Calculated properties

With r2SCAN+U, we obtain for CoBe₄CuO₆ (space group R3̄m) a bulk modulus K of 216 GPa. Calculations on In₂Be₃Te₄ (space group I4̄m2) with r²SCAN yield a density of 5.48 g/cm3, an energy relative to competing phases of 70 meV atom⁻¹, an E_coh per atom of 3.16 eV/atom and an electronic density of states at the Fermi level N(EF) of 0.08 per eV per atom. With r²SCAN, we obtain for the (112̄0) face of GaZn₂O₂N (space group R3m) a surface energy of 1.45 J m-2. Calculations on WSnTiO₆ (space group P2₁/c) with HSE yield a calculated energy band gap of 2.12 eV. With r2SCAN, of the electrons alone, at long wavelengths, we obtain for HfSr₂O₄ (space group Pbca) a Δn of 0.018 and a n of 1.940. Calculations on ordered In₀.₅Ga₀.₅As₀.₅P₀.₅ (space group I2₁2₁2₁) with HSE yield a calculated energy band gap of 1.31 eV. With HSE, we obtain for Ag₃B₅O₉ (space group C2) a calculated Eg (direct) of 3.82 eV, a density of 4.53 g/cm3 and an energy relative to competing phases of 19 meV atom⁻¹. With r²SCAN, we obtain for BiInNi₂Th₂ (space group R3m) a calculated Eg (direct) of 0.31 eV. With HSE06+D3, we obtain for Te₃SeO₈ (space group P1̄) a calculated Eg (direct) of 4.06 eV, a density of 5.67 g/cm3 and an energy relative to competing phases of -3 meV atom⁻¹. Calculations on BaCoS₂O₈ (space group R3̄) (double counting: following, kelvin: 600) with PBEsol+DMFT at 600 K, paramagnetic yield a charge gap of the paramagnetic DMFT solution of 5.7 eV, a largest long-lived local moment along one axis in paramagnetic DMFT of 2.90 Bohr magnetons and a largest single-axis instantaneous local moment from dynamical mean-field theory of 2.91 Bohr magnetons. With r²SCAN, we obtain for Ta₁₇TiC₉ (space group R3m) an atomic volume of 13.8 Å³/atom. Calculations on Al₄BeTe₇ (space group P2₁) with HSEsol yield a heat of formation of -0.53 eV/atom. Calculations on the (101̄4) face of ThSrAs₂ (space group R3̄m) with r2SCAN+rVV10 yield an ionization potential (IP) of 4.05 eV. Calculations on Mo₂O₅ (dimolybdenum pentoxide) (space group Cmm2) with r2SCAN+U yield a G of 53 GPa and a tensile modulus of 140 GPa. With r2SCAN+U, we obtain for Ca₂AgNi₂V₂O₁₂As (space group P2₁/c) (temperature: 300) a Γ_4ph/Γ_total of heat-carrying phonons at 300 K (r2SCAN+U, BTE) of 19.0 % and a MFP above which phonons contribute half of κL at 300 K from the Boltzmann transport equation with r²SCAN+U of 3.2 nm. With r²SCAN, we obtain for ScYTe₃Se (space group P1̄) (temperature: 300) a r2SCAN-BTE phonon thermal conductivity at 300 K, maximised over all directions of 1.11 W/(m K), an average LTC at 300 K excluding isotope scattering, from r2SCAN Boltzmann transport calculations of 0.96 W/(m K), a four-phonon contribution to the total scattering rate of heat-carrying phonons at 300 K (BTE, r2SCAN) of 9.8 %, a phonon mean-free-path at a normalised accumulated thermal conductivity of 0.5 at 300 K (Peierls–Boltzmann equation, r²SCAN) of 16.9 nm, a lattice thermal conductivity κa at 300 K from r2SCAN BTE calculations of 1.02 W/(m K) and a κL along b at 300 K (r2SCAN, phonon BTE) of 1.02 W/(m K). With r2SCAN+rVV10, we obtain for Be₂MoC₂ (space group P3̄m1) an atomic volume of 8.2 Å³/atom. Calculations on D019 Ir₃W with r²SCAN yield a density of 21.86 g/cm3, an energy relative to competing phases of -65 meV atom⁻¹, an E_coh per atom of 7.70 eV/atom and an electronic density of states at the Fermi level N(EF) of 0.50 per eV per atom. With r2SCAN+U, we obtain for Ni2O(O2) (space group R-3m) a heat of formation of -0.93 eV/atom. Experiment gives Ni2O(O2) (phase not stated) a formation enthalpy of -1.015 eV/atom. With G0W0 with spin-orbit coupling, we obtain for SnZr₃O₈ (space group Pmmm) a calculated energy band gap of 4.58 eV. Calculations on Ni3GeO6 (space group R3) with r2SCAN+U yield a net magnetization of 0.40 μB/atom. Calculations on β-distrontium silicate with r2SCAN, quasi-harmonic to first order yield an αV/3 at 300 K (r2SCAN) of 10.9 10⁻⁶/K, an average Grüneisen parameter at 300 K (r2SCAN) of 1.31, a constant-volume thermal pressure coefficient at 300 K from the r2SCAN functional of 2.90 MPa/K, a r2SCAN lattice thermal expansion coefficient (1/a)(da/dT) at 300 K of 5.0 10⁻⁶/K, a r2SCAN lattice thermal expansion coefficient (1/b)(db/dT) at 300 K of 10.2 10⁻⁶/K and an αc (300 K, r²SCAN) of 16.0 10⁻⁶/K. With r²SCAN, we obtain for the (1 1 0) face of Pd₂MgCa (space group Fm3̄m) a surface energy of 0.77 J m-2. Calculations on the (0 4 1) face of WLuB₄ (space group Pbam) with r²SCAN yield a surface energy of 2.48 J m-2. With r²SCAN, we obtain for Co2Fe3Se13 (space group P21/m) an atomic volume of 18.6 Å³/atom. With HSE, we obtain for Sr2ThNb2WO12 (space group C2/c) a calculated energy band gap of 5.28 eV. Calculations on Ga₂ZnGeN₄ (space group Cmc2₁) with r²SCAN yield a calculated energy band gap of 2.02 eV. Measurements on Ga2ZnGeN4 (alloy, P63mc) find a band gap of 3.02 eV. Calculations on UVB₂O₆ (space group R3̄) (temperature: 300, grain: 50) with HSE (remark: without scattering by spins) yield a HSE06 BTE lattice thermal conductivity κL in the best-conducting direction at 300 K of 8.50 W/(m K), a κL,avg (300 K, isotopically pure, BTE, HSE06) of 8.10 W/(m K), a κL along a at 300 K (HSE06, BTE) of 8.50 W/(m K), a b-axis lattice thermal conductivity at 300 K (HSE06, phonon BTE) of 8.50 W/(m K) and a HSE06 κph(300 K) along the crystallographic c axis from the Peierls–Boltzmann equation of 7.08 W/(m K). With r²SCAN, we obtain for Al₃Ni₂Si (space group P4̄m2) a heat of formation of -0.49 eV/atom. With strained cells' levels (r2SCAN, without spin-orbit coupling), we obtain for ordered W₀.₇₅Mo₀.₂₅Te₂ (space group P6₃/mmc) (temperature: 900, bands: hse06, carriers: electrons, doping: 19) an electron deformation potential of 1.8 eV. Calculations on CoSbTe (space group Pmn2₁) with r²SCAN yield a heat of formation of -0.18 eV/atom. With r2SCAN+U, we obtain for VMg₄O₅ (space group P6₃/mmc) a bulk modulus K of 170 GPa.